First-principles data

HSE06@PBE predicts that Mg4SeTe3 [P3m1, #156] (biaxially strained by -1% in the (0001) plane) has a calculated band gap of 2.7 eV.
vdW-DF-C09 predicts that Ga2TeSe [P-3m1, #164] (P-3m1 ordering, 15% unlike pairs) (remark: doubtful: the gap is so narrow that the bands may be crossed or inverted) has a calculated band gap of 0.1 eV. As measured, GaTe0.5Se0.5 (alloy, monoclinic, C2/m) has a band gap of 1.8 eV (nanostructure, photoluminescence).
AM05 gives MgCd2ZnO4 [P3m1, #156] a calculated band gap of 0.4 eV.
HSE gives AlN (cell parameters taken from GaN) a calculated band gap of 5.0 eV. In experiments on unstrained AlN (wurtzite, P63mc), the band gap is 6.2 eV (300 K, direct).
optB86b-vdW predicts that Se [Pm-3m] has a calculated band gap of 0.0 eV. In experiments on Se (hexagonal, P3121), the band gap is 1.74 eV (300 K, direct).
r²SCAN predicts that SnPtS2Te2 [Cm] has a calculated band gap of 0.0 eV.
HSE06@PBE gives wurtzite GaP [P6_3mc, #186] (+1.5% axial strain along [1-100] at fixed cross-section) a calculated band gap of 2.0 eV. Experimentally, GaP (wurtzite, P63mc) has a band gap of 2.13 eV (nanostructure, 4 K).
GGA-PBE gives Ir2NiCuAl8 [C222, #21] a calculated band gap of 0.0 eV.
revPBE predicts that ilmenite-type MgSnO3 [R-3] (-1% biaxial strain in the (0001) plane) has a calculated band gap of 3.0 eV. Measurements on MgSnO3 (phase not stated) find an optical gap of 3.38 eV (film, direct allowed, spray-deposited from 1:1 Mg:Sn solution, annealed at 500 C, Tauc plot).
r²SCAN+D4 predicts that Mg2CdPAs [P3m1, #156] (biaxially strained by +2.4% in the (0001) plane) has a calculated band gap of 0.8 eV.
TPSS predicts that LiTi2Se4 [Fd-3m] (on the lattice of LiTi2S4) has a calculated band gap of 0.0 eV.
GGA-PBEsol gives InSi2NbO8 [I-4m2] (on the lattice of InSi2VO8) a calculated band gap of 3.2 eV.